First-principles data

[PET-OMat-S (machine-learned potential)] Fe3Si in Pm-3m: cell volume per atom = 11 Å3/atom; vs measured: Fe3Si (Fm-3m): volume 11.34 Å³/atom (diffraction)
[PET-OMat-S (machine-learned potential)] NbCrO4 in I-4m2: cell volume per atom = 13 Å3/atom